Computed values

NaRe3As2 (C2/m, #12) was studied in r²SCAN, where its ρ_calc equals 10.95 g/cm^3, its decomposition energy ΔE_d (compound minus competing phases) equals -11 meV atom⁻¹, its cohesive energy of the solid equals 5.12 eV/atom and its total density of states (TDOS) at E_F equals 0.32 per eV per atom.
La11Au12ZnBi16 (P1, #1) was studied in HSEsol, where its calculated energy band gap equals 0.00 eV.
In the lab, Ag2In2SiSe6 (Cc) shows a band gap of 1.76 eV (100 K, optical absorption edge) and an optical gap of 1.72 eV (single crystal, 200 K). Within HSE, Ag2In2SiSe6 (Cc) is found to have a calculated minimum direct band gap of 1.42 eV and a calculated E_g (with SOC) of 1.41 eV.
Within r²SCAN, Fe3C-type Pd3Si (treated as non-magnetic) is found to have a volume of 14.5 Å³ per atom.
Sc2TiO5 (Cmc21, #36) was studied in r2SCAN+U, where its volume equals 12.5 Å³ per atom.
A S monovacancy in CuInSiS4 (I-4, #82) was studied in r2SCAN, against HSE06's band edges, where its E_C − E_D equals 2.14 eV, its acceptor ionization energy equals 2.44 eV and its deepest defect transition level, from the nearer of the VBM and CBM equals 0.58 eV.
Within r²SCAN, La2NBr (P63/mmc, #194) is found to have a formation energy from the elements of -1.69 eV/atom.
Cr2AlC MAX phase was studied in LDA, where its magnetization M equals 0.00 μ_B/atom.
A (112)-oriented surface of tetragonal Mo2B (I4/mcm, #140) was studied in r²SCAN, where its surface energy σ equals 3.25 J m-2.
MnCoRu14 (P4/mmm, #123) was studied in r²SCAN, where its mean formation energy of a set of vacancies equals 2.34 eV.
A (20-21)-oriented surface of Ti3GeC2 (P63/mmc, #194) was studied in r²SCAN, where its surface energy σ equals 2.15 J m-2.
Sm5Tl2 (Ibam, #72) was studied in r²SCAN (remark: 4f moments left out; the magnetic order is undecided), where its magnetization M equals 0.21 μ_B/atom.
TaON (P21/c, #14) (treated as non-magnetic) was studied in r²SCAN, where its ρ_calc equals 8.98 g/cm^3 and its cohesive energy of the solid equals 7.28 eV/atom.
CuGa2AsTe2 (I-4m2, #119) was studied in the study of doping limits (r2SCAN, against HSE06's band edges), where its n-type pinning energy below the CBM equals 0.24 eV, its p-type doping limit above the VBM equals -0.30 eV and its larger of the n-type and p-type doping limits equals 0.24 eV.
Ba2AgZn3 (Cm, #8) was studied in r²SCAN, where its formation energy from the elements equals -0.21 eV/atom.
Within r²SCAN, Cd3BeSe4 (I-42m, #121) is found to have an electronic part of the relative permittivity at the r²SCAN level of 6.34.
Within r²SCAN, a (01-13)-oriented surface of CaTi2N3 (P-3m1, #164) is found to have a surface energy σ of 1.38 J m-2.
A (010)-oriented surface of CuGePSe (Pca21, #29) was studied in r²SCAN, where its surface energy σ equals 0.28 J m-2.
Within RPBE, a (10-11)-oriented surface of Pt3Zn2 (P-3m1, #164) is found to have a DFT-RPBE adsorption energy E_ad of molecularly adsorbed O2 of -0.19 eV.
HgZnS2 (R3m) was studied in r2SCAN+rVV10, where its magnetization M equals 0.00 μ_B/atom.
Within r2SCAN+rVV10, a neutral S vacancy in BiS2 (C2/m) (S-rich) is found to have a defect formation enthalpy ΔH_f of 0.67 eV.
Mg8GaSn7As16 (I-4) was studied in HSEsol, where its ρ_calc equals 4.46 g/cm^3 and its decomposition energy ΔE_d (compound minus competing phases) equals 39 meV atom⁻¹.
A (211)-oriented surface of Ca4Ta6O19 (I23, #197) was studied in r²SCAN, where its surface energy σ equals 0.99 J m-2.
Sc5Hf3N8 (R-3m, #166) was studied in r2SCAN+rVV10, where its Wulff shape elongation equals 1, its flatness of the Wulff polyhedron equals 1, its proportion of the equilibrium particle surface occupied by the dominant facet type equals 100 %, its area-weighted mean surface energy from the Wulff construction equals 1.827 J m-2, its formation energy of a 5-nanometer particle equals -2.042 eV/atom and its particle sphericity from the Wulff construction equals 0.81.
Within r2SCANh, Ca7ZnGe16O40 (Cm, #8) is found to have a calculated energy band gap of 4.56 eV.
Within GGA-PBEsol, PbZrO4 (P2/c) is found to have a magnetization M of 0.00 μ_B/atom.
Within r2SCAN+rVV10, In2GaAs3 (I-4m2, #119) is found to have a shear modulus G of 33 GPa and a Young's modulus (Y) of 85 GPa.
The (331) surface of TiV2O4 (Fd-3m) was studied in r2SCAN+U, where its surface energy σ equals 1.77 J m-2.
Within r²SCAN, the (301) surface of Cd2SiTe4 (I-42m) is found to have a surface energy σ of 0.26 J m-2.
CrGeSbO6 (P42nm, #102) was studied in r2SCAN+U+rVV10, where its maximum local magnetic moment equals 2.42 μB, its volume magnetization μ_0M equals 0.00 T and its energy of the lowest non-ferromagnetic order relative to the ferromagnetic state equals -2 meV per magnetic atom.
A (22-1)-oriented surface of BaAs2P (C2/m, #12) was studied in r²SCAN, where its surface energy σ equals 0.52 J m-2.
Within r2SCAN+rVV10, Sr5In2Bi6 (Pbam, #55) is found to have a ρ_calc of 6.94 g/cm^3, a decomposition energy ΔE_d (compound minus competing phases) of -18 meV atom⁻¹, a cohesive energy of the solid of 3.19 eV/atom and a total density of states (TDOS) at E_F of 0.16 per eV per atom.